When MnFePd3Ni3 in Pmmm, no. 47 (pressurized to 1.5 GPa) is calculated with PBEsol, the volume is 12.4 Å³ per atom.
Experiment gives Ge0.875Sn0.125 (alloy, Fd-3m) a band gap of 0.44 eV (film, 295 K, micro-photoluminescence peak of the direct band-edge emission). We ran PBEsol+SOC on ordered Ge0.875Sn0.125 in P3m1, no. 156 ((0001) plane strained biaxially by -3%) and found that its calculated electronic band gap is 0.00 eV.
When Li2W2O7 in P-1 (-2% biaxial strain in the (001) plane) is calculated with r2SCAN, the conduction-band effective mass is 3.55 m_e.
We ran rev-vdW-DF2 on W2Mo2Se3Te5 in Pm, no. 6 ([100]–[010] shear strain: +3.38%) and found that its calculated electronic band gap is 0.00 eV.
When Mn2NCl in P3m1, no. 156 (same cell size and shape as Co2NCl) is calculated with PBEsol, the net magnetization is 0.70 μ_B/atom.
When a freestanding sheet of FeRhO4 (same cell size and shape as FeCoO4) is calculated with PBEsol, the net magnetization is 0.48 μ_B/atom.
When Sr2HfSnO6 in P4/mmm, no. 123 (pressurized to 5 GPa) is calculated with mBJ, the conduction-band effective mass is 0.37 m_e.
When Cd5ZnSSe5 in Cm (+1.2% uniaxial strain along [010]) is calculated with PBE, the calculated electronic band gap is 0.59 eV.
When AlTaO4 in Cmc21, no. 36 is calculated with PBE (remark: doubtful), the hole conductivity effective mass (directional harmonic mean) is 1.385 m_e.
When HfTi2N3 in Immm, no. 71 is calculated with PET-OMat-S (machine-learned potential), the formation energy is -1.78 eV/atom.
When BaPbSn2O6 in P4/mmm, no. 123 is calculated with PBEsol+D3(BJ) (remark: doubtful), the hole conductivity effective mass (directional harmonic mean) is 1.428 m_e.
Measurements on InN (F-43m) find a highest zone-centre phonon of 457 cm⁻¹ (film, Raman scattering). We ran PBE on w-InN ((11-20) plane strained biaxially by -2.25%, remaining dimensions unchanged) (remark: without LO-TO splitting) and found that its highest-frequency Γ mode without LO–TO splitting is 573 1/cm.
We ran PBE on MoNbN2 in R-3m, no. 166 (same cell size and shape as ZrNbN2) and found that its DOS within ~0.2 eV of EF is 0.763 states/eV per atom and its avg. Fermi velocity vF is 4.887 10⁵ m/s.
We ran PET-OMat-S (machine-learned potential) on Li2Pd in P6/mmm, no. 191 and found that its formation energy is -0.38 eV/atom.
When Pb5Ge2Si5 in P3m1, no. 156 (pressurized to 2 GPa) is calculated with LDA, the relative change in volume ΔV/V0 is -3.504 %.
When SnGe10Si in Pm, no. 6 ([001]–[010] shear strain: +1.5%) is calculated with r2SCAN, the energy relative to the unstrained structure is 0.770 meV per atom and the shear stress σs is 0.696 GPa.
We ran revPBE on ZrPtSi2 in Pmma, no. 51 (remark: doubtful: it includes the strain energy of another functional's geometry) and found that its formation energy is -0.64 eV/atom.
When W3MoO12 in I4mm (at 12 GPa) is calculated with HSE06@PBE, the calculated minimum direct band gap is 2.049 eV.
We ran PBEsol on Ti3Mn in Cmmm (remark: doubtful: it includes the strain energy of another functional's geometry) and found that its formation energy is -0.02 eV/atom.
We ran GW (G₀W₀@PBE) on GaAl2AsSb2 in P3m1 (-2.25% biaxial strain in the (0001) plane, other dimensions held) and found that its calculated minimum direct band gap is 0.871 eV.
When ordered Hf0.5Ti0.5Ge in Cmmm, no. 65 is calculated with r2SCAN+rVV10, the DOS within ~0.2 eV of EF is 0.415 states/eV per atom and the avg. Fermi velocity vF is 4.246 10⁵ m/s.
When MgZrO3 in Pnma, no. 62 is calculated with PBEsol, the conduction-band effective mass is 1.05 m_e.
We ran optB88-vdW on ordered ZnS0.5Se0.5 in P63mc, no. 186 and found that its formation energy is -0.83 eV/atom.
When BiNb2Ge2Sb in P4mm, no. 99 ((100) plane strained biaxially by -0.8%) is calculated with PET-MAD-S 1.6 (machine-learned potential), the volume is 19.6 Å³ per atom.